DFT results

DFT (r2SCAN) run on BaTiS3 [Cmc21] finished: hydrostatic pressure coefficient of the energy gap = -137 meV/GPa, calculated derivative of the band gap with respect to ln V = 6.07 eV, calculated rate of change of the minimum vertical gap with the natural logarithm of volume = 6.07 eV, bulk modulus (K) = 44.3 GPa; vs observed: BaTiS3 (P63/mmc): bulk modulus = 55.4 GPa (powder, synchrotron XRD in a diamond anvil cell)
r²SCAN+rVV10 shifted to the HSE06 gap run on Fr2AgCl7 [I4/mmm] finished: n(0) = 2.31, electronic contribution to the dielectric constant = 5.35, index of refraction n for 589 nm light = 3.06, static electronic birefringence = 0.095, double refraction for 589 nm light = 0.965, direct-transition absorption onset at α = 1 × 10⁴ cm⁻¹ = 1.79 eV
DFT (r2SCAN) run on Co2GaGe [P4/mmm, No. 123] finished: intensity reflection coefficient at 450 nm = 49 %, intensity reflection coefficient at 550 nm = 48 %, intensity reflection coefficient at 633 nm = 44 %, intensity reflection coefficient at 650 nm = 44 %
DFT (r2SCAN) run on Cu3Ag [Pmmm, No. 47] finished: unscreened plasma energy of the conduction electrons = 8.67 eV, minimum unscreened ħω_p over polarizations = 8.55 eV, −ε_1/ε_2 at 633 nm = 1.7, fraction of incident sunlight absorbed by an opaque specimen = 18 %, visible light transmittance of a 10 nm film = 44 %, bandwidth of hyperbolic dispersion = 0.00 eV